DFT-HSE06 run on ZnBeTe2 (I-42d) finished: calculated direct gap E_g^dir = 2.83 eV
DFT-HSE06 run on tetragonal TbAgTe2 (P-42_1m) (remark: 4f levels left out) finished: calculated direct gap E_g^dir = 1.54 eV
r2SCANh run on cubic ThNiSn (F-43m) finished: calculated direct gap E_g^dir = 0.87 eV, density ρ = 9.68 g/cm3, decomposition energy (negative if stable) = -138 meV atom⁻¹
DFT-HSE06 run on rhombohedral GaAlO3 (R32) finished: calculated direct gap E_g^dir = 6.21 eV, calculated E_gap with SO coupling = 6.05 eV, density ρ = 5.31 g/cm3, decomposition energy (negative if stable) = 26 meV atom⁻¹ [experiment: GaAlO3 (alloy, R-3c): band gap = 6.45 eV (film, XPS energy-loss onset)]
DFT-HSE06 run on Cd4ZnTe5 (I-4) finished: calculated direct gap E_g^dir = 1.63 eV [experiment: Cd0.8Zn0.2Te (alloy, F-43m): optical gap = 1.57 eV (300 K, transmission cut-on energy, optical transmission)]
DFT-HSE06 run on MgZnO2 (R-3m) finished: calculated direct gap E_g^dir = 4.83 eV, density ρ = 5.31 g/cm3, decomposition energy (negative if stable) = 64 meV atom⁻¹ [experiment: MgZnO2 (alloy, P63mc): band gap = 4.5 eV (film)]
DFT-HSE06 run on HfNF (P21/c) finished: calculated direct gap E_g^dir = 4.16 eV, calculated E_gap with SO coupling = 3.68 eV, density ρ = 9.36 g/cm3, decomposition energy (negative if stable) = -50 meV atom⁻¹
DFT-HSE06 run on orthorhombic Au2O(SeO3)2 (Pba2) finished: calculated direct gap E_g^dir = 3.00 eV, calculated E_gap with SO coupling = 3.04 eV
HSEsol run on AgInSeS (I212121) finished: calculated direct gap E_g^dir = 1.15 eV, density ρ = 5.45 g/cm3, decomposition energy (negative if stable) = 4 meV atom⁻¹
DFT-r2SCAN run on Cd2ZnTe2Se (Cmc21) finished: calculated direct gap E_g^dir = 1.30 eV
DFT-HSE06 run on LiNbO3-type magnesium metastannate finished: calculated direct gap E_g^dir = 4.26 eV
r2SCAN+rVV10 run on orthorhombic KGe3AsP2 (Pmc2_1) finished: calculated direct gap E_g^dir = 1.57 eV
DFT-HSE06 run on cubic Er2Hf2O7 (erbium hafnate) (Fd-3m) (remark: 4f levels left out) finished: calculated direct gap E_g^dir = 4.46 eV, calculated E_gap with SO coupling = 4.38 eV
DFT-HSE06 run on triclinic Rb2MgWO2(PO4)2 (P1) finished: calculated direct gap E_g^dir = 4.70 eV
DFT-HSE06 run on B3 zinc monoxide finished: calculated direct gap E_g^dir = 2.40 eV [experiment: band gap = 3.27 eV (zinc blende)]
HSE06+D3 run on trigonal Bi4CdSe7 (P-3m1) finished: calculated direct gap E_g^dir = 0.68 eV, calculated E_gap with SO coupling = 0.00 eV, density ρ = 7.88 g/cm3, decomposition energy (negative if stable) = 0 meV atom⁻¹